compound & symmetry & system & functional & remark & result & experiment \\
\hline
AlCu5AgRh & Pmm2 & under +2.25% shear between [010] and [001] & PBEsol+DMFT & - & calculated band gap 0.00 eV & - \\
PrRhNiPbSb & P4/nmm & - & DFT-PBEsol & - & volume 20.4 Å³/atom & - \\
RuIr & Pmma & - & BLYP & - & density of states within about 0.2 eV of the Fermi level 0.951 states/eV per atom; mean Fermi velocity 4.918 10⁵ m/s & - \\
AlCu2Pt2 & R-3m & - & DFT-PBEsol & without LO-TO splitting & highest zone-center phonon frequency 326 cm-1 & - \\
Co2V & Immm & - & PET-OMat-S (machine-learned potential) & - & volume 11.4 Å³/atom & - \\
Zn4Rh4MgLi3 & Cm & - & DFT-r2SCAN & - & density of states within about 0.4 eV of the Fermi level 0.409 states/eV per atom; shear modulus (Hill average) 40.13 GPa; Young's modulus (Hill average) 107.4 GPa; Poisson's ratio (Hill average) 0.338; longitudinal speed of sound in a polycrystal 4.702 km/s; transverse speed of sound in a polycrystal 2.328 km/s & - \\
Ga4PBi3 & R3m & - & PET-MAD-S 1.6 (machine-learned potential) & - & elastic constant C44 25.98 GPa; Poisson's ratio (Hill average) 0.257; longitudinal speed of sound in a polycrystal 3.543 km/s; transverse speed of sound in a polycrystal 2.026 km/s; elastic Debye temperature 218.0 K & - \\
Ni4FeRu & Pmmm & - & MS-PBEl & doubtful: it includes the strain energy of another functional's geometry & formation energy 0.03 eV/atom & - \\
CuPt4Ti & F-43m & - & DFT (LDA) & - & volume 15.6 Å³/atom & - \\
BiSnSe3 & R-3 & - & PET-OMAD-S+D3(BJ) (machine-learned potential) & without LO-TO splitting & highest zone-center phonon frequency 227 cm-1 & - \\
TaPd7 & Fm-3m & - & DFT-HSE06 & - & calculated band gap 0.00 eV & - \\
ordered Ag4Al1.5Ga1.5 & Pm & ordered Pm structure with 67% unlike-atom pairs & DFT (LDA) & - & density of states within about 0.4 eV of the Fermi level 0.284 states/eV per atom & - \\
Sn2AgSe3 & C2/m & Immm configuration & DFT-PBEsol & - & density of states within about 0.4 eV of the Fermi level 0.309 states/eV per atom & - \\
TaV3B4 & Pm & - & BEEF-vdW & doubtful: it includes the strain energy of another functional's geometry & energy relative to the Cm order -4.953 meV/atom & - \\
Ag3Fe & Pm-3m & - & TM & not the ground state & net magnetic moment 0.75 μB/atom & - \\
Ni5CoS8 & F-43m & +2.4% uniaxial deformation along [110], cell otherwise fixed & optPBE-vdW & - & calculated band gap 0.00 eV & - \\
perovskite MgGeO3 & Pnma & - & MACE-MPA-0+D3(BJ) (machine-learned potential) & without LO-TO splitting & highest zone-center phonon frequency 730 cm-1 & MgGeO3 (R-3): highest zone-centre phonon = 722 cm⁻¹ (powder, Raman and infrared spectroscopy) \\
Pt3NiO8 & P-3m1 & - & DFT-r2SCAN & - & mean electron effective mass 1.93 m_e & - \\
Co3Ni & P-6m2 & - & DFT-PBEsol & - & volume 10.3 Å³/atom & - \\
Al2CdTe4 & P-42m & - & DFT-PBEsol & - & mean electron effective mass 0.25 m_e & - \\
Ta8Ge & I4/mmm & - & PET-OMat-S (machine-learned potential) & - & bulk modulus 180 GPa & - \\
ordered Hf0.25Zr0.75S2 & C2/m & - & rev-vdW-DF2 & - & calculated smallest direct gap 0.837 eV & - \\
Fe5Cd & Cmmm & on the lattice of Fe5Zn & vdW-DF-cx & - & net magnetic moment 1.82 μB/atom & - \\
YCa3 & Cmmm & - & optB88-vdW & - & calculated band gap 0.00 eV & - \\